First-principles data

MgZn3O4 (P3m1, #156), biaxial ε∥ = -3.6%, (0001) plane by PBE+D3(BJ) -> hole effective mass (harmonic mean over directions) 0.719 m₀
HfZrSe3Te (P3m1, #156) by rev-vdW-DF2 -> formation energy per atom -1.22 eV per atom
beta-Ge3N4 (P63/m), +1% biaxial strain in the (0001) plane, other dimensions held by HSE06@PBE -> calculated Eg 3.32 eV
orthorhombic MgGeN2 (Pna2_1, #33), biaxial ε∥ = +1%, (100) plane by optB88-vdW -> strain energy Es 2.080 meV per atom, half-trace of the in-plane stress tensor (compression negative) 2.811 GPa
WTiS4 (Imma, #74), at 20 GPa by DFT-PBEsol -> electronic DOS in a window of about ±0.4 eV centered on the Fermi energy 0.432 states/eV per atom
TaNbO5 (Pmn2_1, #31), ε = +3% along [001], all other strain components zero by r²SCAN+rVV10 -> calculated Eg 2.50 eV
InCu3O2 (R-3m, #166), biaxial ε∥ = +3.6%, (0001) plane by DFT-r2SCAN -> calculated Eg 0.00 eV
Ba2ScTaO6 (P4/mmm, #123), -3.6% biaxial (001) strain at constant perpendicular cell length by HSE06+D3(BJ)-ATM -> calculated direct band gap 2.554 eV [observed: unstrained Ba2ScTaO6 (Fm-3m): band gap = 4.66 eV (powder, diffuse reflectance)]
1T-HfS2 (P-3m1, #164) by GW (G0W0@PBE) -> calculated Eg 1.66 eV [observed: band gap = 1.96 eV (1T octahedral layered)]
MgBe3O4 (P3m1, #156) by HSE06@PBE -> calculated direct band gap 6.444 eV
ZrTiS4 (P4/nbm, #125), starting space group: Pban by revPBE -> calculated Eg 0.34 eV
Zn5Ga (P-6m2, #187), -1.5% uniaxial deformation along [1-100] by PET-MAD-S 1.6 (machine-learned potential) -> average volume per atom 15.1 Å³ per atom
GaAlN2 (Cm), +1.2% biaxial strain in the (001) plane by SevenNet-l3i5 (machine-learned potential) -> strain energy Es 3.351 meV per atom, half-trace of the in-plane stress tensor (compression negative) 3.954 GPa
SnSSe (C2, #5) by DFT (LDA) -> calculated Eg 0.29 eV [observed: SnSSe (alloy, P-3m1): band gap = 1.59 eV (nanostructure, diffuse reflectance)]
AlN, two-dimensional structure by DFT-PBE -> valence band maximum below the vacuum level 5.32 eV
K2S (Fm-3m, #225) by vdW-DF-cx -> average volume per atom 33.8 Å³ per atom [observed: volume = 33.65 Å³/atom (diffraction)]
In3Al5P8 (Cm, #8) by GFN1-xTB (tight binding) -> K0 69 GPa
cubic CaHfO3 by DFT-PBE -> average volume per atom 13.8 Å³ per atom
BN (Fmm2) by DFT-r2SCAN (remark: doubtful: it includes the strain energy of another functional's geometry) -> energy relative to the P63/mmc phase -0.31 meV per atom
SrPbHfZrO6 (R3m, #160) by DFT-PBE -> calculated Eg 3.56 eV
Mg10SSe8Te (Cm, #8) by PET-MAD-S 1.6 (machine-learned potential) (remark: without LO-TO splitting) -> highest phonon wavenumber at q = 0 (without LO–TO splitting) 351 cm^-1
ScY2AlN4 (Cmmm) by DFT-PBEsol (remark: without LO-TO splitting) -> highest phonon wavenumber at q = 0 (without LO–TO splitting) 666 cm^-1
zinc-blende CdS, biaxial ε∥ = +3%, (001) plane by r²SCAN+D4 -> calculated Eg 1.41 eV [observed: unstrained CdS (sphalerite, F-43m): band gap = 2.42 eV (298 K)]
Cs3As (Fm-3m, #225) by DFT-PBE -> effective mass of electrons 0.15 m₀